NbGe3 in #2 by DFT-r2SCAN → atomic volume 18.2 Å^3/atom
SrAl3B in #123 by DFT-r2SCAN → heat of formation -0.07 eV atom⁻¹
PtN2O7 in P-1 by r2SCAN+rVV10 → heat of formation -0.32 eV atom⁻¹
Rb4K2CdP2Te in #166 by DFT-r2SCAN → heat of formation -0.68 eV atom⁻¹
IrAsS3 in #1 by r2SCAN+rVV10 → atomic volume 19.8 Å^3/atom
Ti8Si in R32 by DFT-r2SCAN → largest atomic magnetic moment 0.63 Bohr magnetons, magnetic polarization J 0.10 T, magnitude of the spin polarisation P at the Fermi energy 8 %, energy of the lowest non-ferromagnetic order relative to the ferromagnetic state 28 meV per magnetic atom
Ti3Nb2Fe7 in #164 by DFT-r2SCAN → atomic volume 13.8 Å^3/atom
L12-ordered Mn3Ir by DFT-r2SCAN → largest atomic magnetic moment 3.74 Bohr magnetons, magnetic polarization J 0.78 T, magnitude of the spin polarisation P at the Fermi energy 37 %, energy of the lowest non-ferromagnetic order relative to the ferromagnetic state -398.9 meV per magnetic atom [measured: ordered moment = 2.6 μB (L12 (AuCu3 type), for Mn)]
K2NiF4-type Ca2SiO4 by DFT-r2SCAN → crystallographic density Dx 3.86 g/cc, formation energy ΔEcp relative to the most competing phases 153 meV/atom, cohesive energy of the solid 6.06 eV atom⁻¹ [measured: Ca2SiO4 (monoclinic (belite), P21/c): density = 3.28 g/cm³]
Tl4In2Se5 (111) surface in #33 by r2SCAN+rVV10 (remark: perhaps lowered by a distortion) → surface energy 0.43 J m-2
LiSc2TaN4 in Pbca by DFT-r2SCAN → heat of formation -1.70 eV atom⁻¹
Y3BO3N2 in #160 by DFT-r2SCAN → heat of formation -2.78 eV atom⁻¹
BeB9O13(OH)3 in P1 by DFT-HSE06 → calculated electronic band gap 9.27 eV
Co6AlGe in #123 by DFT-r2SCAN → shear modulus of elasticity 96 GPa, Young's modulus 248 GPa
CuZrSbO5 in #9 by r2SCAN+rVV10 → heat of formation -2.14 eV atom⁻¹
ScAuGe in #62 by r2SCAN+D4 → net magnetization 0.00 Bohr magnetons per atom
Mg3Be7H20 in P21 by r2SCANh (remark: the crystal is unstable) → energy required to liberate one H2 molecule 0.25 eV per molecule
Au6AlSi in #26 by DFT-r2SCAN → crystallographic density Dx 14.29 g/cc, electronic density of states at the Fermi level N(EF) 0.29 per eV per atom
Mg3MoN4 (11-23) surface in #187 by DFT-r2SCAN → E_vac − EF 3.35 eV
CaLa3Mn2TiNbO12 in #1 by r2SCAN+U → heat of formation -3.29 eV atom⁻¹
VNiSi in #189 by DFT-r2SCAN → largest atomic magnetic moment 1.45 Bohr magnetons, magnetic polarization J 0.00 T, magnitude of the spin polarisation P at the Fermi energy 0.00 %, energy of the lowest non-ferromagnetic order relative to the ferromagnetic state -47 meV per magnetic atom
Zn3MnVN4 in #1 by DFT-r2SCAN → crystallographic density Dx 5.68 g/cc, formation energy ΔEcp relative to the most competing phases 66 meV/atom, cohesive energy of the solid 3.96 eV atom⁻¹, electronic density of states at the Fermi level N(EF) 0.09 per eV per atom
AuSiNS in #14 by r2SCAN+rVV10 → atomic volume 16.7 Å^3/atom
Cu2ZnCr8TiS16 in #115 by DFT-r2SCAN → shear modulus of elasticity 43 GPa, Young's modulus 111 GPa
CuAlSn2 in #65 by DFT-r2SCAN → net magnetization 0.00 Bohr magnetons per atom
CaNdCo2 in #160 by DFT-r2SCAN → heat of formation 0.01 eV atom⁻¹
LiB2C5N in #44 by DFT-r2SCAN → net magnetization 0.00 Bohr magnetons per atom
alpha-quartz GeO2 by DFT-r2SCAN → crystallographic density Dx 4.26 g/cc, cohesive energy of the solid 4.95 eV atom⁻¹ [measured: density = 4.228 g/cm³ (α-quartz type, 298 K), cohesive energy = 4.9094 eV per atom (hexagonal, 0 K)]
FePdP in Pnma by DFT-r2SCAN → shear modulus of elasticity 70 GPa, Young's modulus 182 GPa
CaTiN2 in I41/amd by DFT-r2SCAN → atomic volume 11.7 Å^3/atom [measured: CaTiN2 (Pmmn): volume = 13.41 Å³/atom (293 K, diffraction)]
CaIn2O2 in #164, non-spin-polarized by DFT-r2SCAN → atomic volume 18.1 Å^3/atom
Y2CoTi2N5 in #12 by DFT-r2SCAN (remark: the magnetic order is undecided) → net magnetization 0.21 Bohr magnetons per atom